Calculated properties

With CHGNet 0.3.0 (machine-learned potential), we obtain for LaRu3Si2 in P6/mmm (at 8 GPa) (remark: without LO-TO splitting) a highest optical phonon frequency at Γ of 370 cm^-1.
Calculations on SnCN₂ in No. 166 with DFT-r2SCAN (remark: without LO-TO splitting) yield a highest optical phonon frequency at Γ of 1914 cm^-1.
Calculations on Bi2O3 in P-3m1 (at 3 GPa) with PET-OMAD-S (machine-learned potential) (remark: without LO-TO splitting) yield a highest optical phonon frequency at Γ of 417 cm^-1.
Calculations on Li₄AgI₅ in No. 166 with PET-MAD-S 1.6 (machine-learned potential) (remark: without LO-TO splitting) yield a highest optical phonon frequency at Γ of 301 cm^-1.
With DFT-PBEsol, we obtain for LaYO₃ in No. 156 (at p = 10 GPa) (remark: without LO-TO splitting) a highest optical phonon frequency at Γ of 521 cm^-1.
Measurements on unstrained BAs (zinc blende, F-43m) find a highest zone-centre phonon of 698 cm⁻¹ (single crystal, 294 K, Raman spectroscopy). With rev-vdW-DF2, we obtain for BAs in P63/mmc (+1.5% uniaxial strain along [11-20]) (remark: without LO-TO splitting) a highest optical phonon frequency at Γ of 807 cm^-1.
Calculations on ordered Cd₀.₅Zn₀.₅Se in No. 160 with PBEsol+D3 (remark: without LO-TO splitting) yield a highest optical phonon frequency at Γ of 232 cm^-1.
When unstrained Si (diamond, Fd-3m) is measured, the highest zone-centre phonon is 521 cm⁻¹ (Raman scattering). With DFT-PBE, we obtain for Si in Ia-3 (+3% biaxial strain in the (001) plane) (remark: without LO-TO splitting) a highest optical phonon frequency at Γ of 420 cm^-1.